orthorhombic Al3AsP2 [Imm2, no. 44]
functional: GFN1-xTB (tight binding)
average volume per atom: 21.4 A^3/atom

monoclinic PtPdGe2 (platinum palladium germanide) [P2_1/m, no. 11], uniaxial strain ∥ [010]: -3%
functional: PBEsol
average volume per atom: 15.9 A^3/atom

Ir, +0.75% (111) biaxial strain
functional: SevenNet-0 (machine-learned potential)
average volume per atom: 14.7 A^3/atom
experimental value: unstrained Ir (Fm-3m): volume 14.15 Å³/atom (diffraction)

ScGe2SbTe5 [P3m1]
functional: rev-vdW-DF2
average volume per atom: 29.2 A^3/atom